Calculated properties

When Ca1 F1 S1 (space group C2/m, no. 12) is calculated with HSE06 (remark: without LO-TO splitting), the highest Γ-point phonon frequency is 536 cm-1.

We ran HSEsol on C1 Hf3 (space group Immm, no. 71) (lattice parameters set to Ti3C values) and found that its calculated bandgap energy is 0.00 eV.

We ran r2SCAN+D3(BJ)-ATM on Rb4Br3I (space group Cmmm) (remark: doubtful: it includes the strain energy of another functional's geometry) and found that its E_f is -2.08 eV atom⁻¹.

When Be1 Mn1 O4 Zn2 (space group I-42m, no. 121) (-2.4% uniaxial strain parallel to [110]) is calculated with CAM-B3LYP, the largest local spin magnetic moment μ_spin is 4.239 μB, the energy relative to the unstrained structure is 3.295 meV per atom and the uniaxial tensile stress (negative in compression) is -4.119 GPa.

We ran PBEsol on Ge1 La2 Mo1 O8 (space group I-4, no. 82) and found that its min. optical phonon freq. at Γ (imag. as negative) is 65.90 cm-1, its ε∞ (isotropic average) is 4.750, its polarization-averaged long-wavelength refractive index is 2.179 and its double refraction (ne − no) is -0.051.

When Cu3 Hg2 Ir1 (space group R-3m, no. 166) is calculated with BEEF-vdW, the V/N is 16.3 A^3/atom.

We ran rVV10 on Ba1 O3 Zr1 (space group I4/mcm, no. 140) (+3% (001) biaxial strain, out-of-plane dimension fixed) and found that its calculated bandgap energy is 2.93 eV. Experimentally, unstrained Ba1 O3 Zr1 (perovskite, Pm-3m) has a band gap of 5.0 eV (powder, optical spectroscopy).

When Ag1 Cl3 Sn1 (space group P1, no. 1) is calculated with vdW-DF-cx, the calculated smallest direct gap is 3.054 eV.

When Ga1 N1 Ti2 (space group R-3m, no. 166) (+0.75% shear deformation between [1-100] and [0001]) is calculated with LDA, the DOS within ~0.2 eV of EF is 0.405 states/eV per atom, the Fermi velocity averaged over the Fermi surface is 3.382 10⁵ m/s, the energy relative to the unstrained structure is 0.240 meV per atom and the shear component of the stress tensor is 0.827 GPa.

When Pb2Sn2SeTe3 (space group R-3m) is calculated with HSE06 (remark: doubtful: it includes the strain energy of another functional's geometry), the E_f is -0.39 eV atom⁻¹.

When Er1 Ir4 Sr1 (space group F-43m, no. 216) is calculated with PBEsol, the largest local spin magnetic moment μ_spin is 2.614 μB.

When La2GaGe (space group Fm-3m) is calculated with PBEsol, the DOS within ~0.2 eV of EF is 0.735 states/eV per atom, the Fermi velocity averaged over the Fermi surface is 4.229 10⁵ m/s, the directionally averaged bare plasma frequency is 4.297 eV and the ρ0λ averaged over transport directions is 15.52 10⁻¹⁶ Ω m².

We ran mTASK on LiIn2NbO6 (space group R3) and found that its CBM effective mass is 1.66 m_e.

We ran LDA on Mg1 N2 Zn2 (space group P-3m1, no. 164) ((0001) in-plane biaxial strain of -1%) and found that its calculated bandgap energy is 0.33 eV.

When Cs1 S2 Sc1 (space group P63/mmc, no. 194) is calculated with PBEsol, the V/N is 24.8 A^3/atom.

When Ga1 Rh6 Sn4 Zn1 (space group P6/mmm, no. 191) is calculated with MACE-MPA-0 (machine-learned potential), the GH is 51.45 GPa, the modulus of elasticity (Hill average) is 134.1 GPa, the second-order elastic constant C11 is 171.8 GPa, the second-order elastic constant C12 is 81.22 GPa, the second-order elastic constant C13 is 71.12 GPa and the second-order elastic constant C33 is 235.8 GPa.